Simulation summary

compound & space group & system & method & remark & theoretical minimum direct energy gap [eV] & experimental value \\
\hline
ordered BiOCl0.5Br0.5 & P2_1/m, no. 11 & two-dimensional crystal, 2 layers thick & HSE06@PBE & - & 3.395 & - \\
Li2ScInO4 & I-4m2, no. 119 & (100) surface plane, thickness t = 6.4 Å & HSE06 & - & 4.429 & - \\
AlGaMgO4 & R3m & (11-20) surface, 4.8 Å film & HSEsol & - & 4.297 & - \\
hexagonal diamond Si & P63/mmc & (10-11) surface, 10.3 Å film, hydrogen-capped & r2SCAN & - & 1.399 & bulk Si (Fd-3m): smallest direct gap = 3.3 eV (298 K) \\
Ge2SiC & P3m1 & (11-20) surface, 8.7 Å film & PBE & doubtful: the gap is so narrow that the bands may be crossed or inverted & 0.195 & - \\
gamma-yttrium disilicate & P2_1/c, no. 14 & (010) surface plane, thickness t = 10.8 Å & PBE & - & 4.185 & - \\
titanium dioxide & Pnma, no. 62 & (010) surface plane, thickness t = 9.2 Å & HSE06 & - & 4.778 & bulk TiO2 (anatase, I41/amd): smallest direct gap = 3.5 eV \\
ordered AlSe0.5S0.5 & R3m, no. 160 & - & PBEsol+D3 & - & 2.358 & - \\
ordered CdS0.5Se0.5 & R3m, no. 160 & (11-20) surface plane, thickness t = 8.4 Å & PBE & - & 1.611 & - \\
β-tin nitride & - & - & LAK & - & 0.635 & Sn3N4 (γ, spinel, Fd-3m): band gap = 1.55 eV \\
tetragonal zirconia & - & (100) surface plane, thickness t = 14.3 Å & PBE0@PBE & - & 6.197 & ZrO2 (tetragonal, P42/nmc): smallest direct gap = 5.87 eV (film, nanostructure, 5 nm layers in Al2O3 nanolaminate, Al2O3 absorption subtracted, optical transmission and reflection) \\
InGaS2 & P-3m1 & sheet, 2 layers & HSE06@PBE & - & 2.408 & - \\
silica & C222_1, no. 20 & - & HSE06@PBE & - & 7.516 & SiO2 (P42/mnm): optical gap = 8.75 eV (single crystal, 290 K, optical absorption threshold) \\
ZrPtGe & F-43m, no. 216 & (110) surface plane, thickness t = 10.8 Å & HSE06@PBE & - & 0.553 & - \\
sinoite (disilicon dinitride oxide) & - & (110) surface plane, thickness t = 4.7 Å & r2SCAN & - & 4.119 & - \\
Rb2PdC2 & P-3m1, no. 164 & (11-20) surface plane, thickness t = 10.7 Å & GLLB-SC & - & 3.264 & bulk Rb2PdC2 (P-3m1): smallest direct gap = 2.77 eV (powder, diffuse reflectance) \\
zinc-blende cadmium oxide & - & (110) surface plane, thickness t = 10.8 Å & HSE06+D3(BJ) & - & 1.497 & bulk CdO (Fm-3m): smallest direct gap = 2.2 eV \\
ordered Ga0.5Al0.5N & Pmn2_1, no. 31 & (100) surface plane, thickness t = 7.9 Å & HSE06@PBE & - & 3.341 & - \\
ordered LiGa0.5Al0.5O2 & C2/m, no. 12 & - & HSE06@PBE & - & 6.814 & - \\
W2S3Se & Cm & - & HSE06@PBE & - & 2.005 & - \\
In2AlAs3 & I-4m2, no. 119 & (100) surface plane, thickness t = 6.4 Å & PBE0@PBE & - & 2.159 & - \\
chalcopyrite copper gallium sulfide & I-42d, no. 122 & (110) surface plane, thickness t = 7.6 Å & revPBE & - & 1.386 & bulk CuGaS2 (chalcopyrite, I-42d): band gap = 2.43 eV \\
GeC & P63/mmc & sheet, 2 layers & HSE06@PBE & - & 1.819 & - \\
ordered Cd0.2Zn0.8S & R3m, no. 160 & (11-20) surface plane, thickness t = 3.8 Å & PBE & - & 3.159 & Cd0.2Zn0.8S (alloy, F-43m): band gap = 3.25 eV (film, 190 nm, optical absorption) \\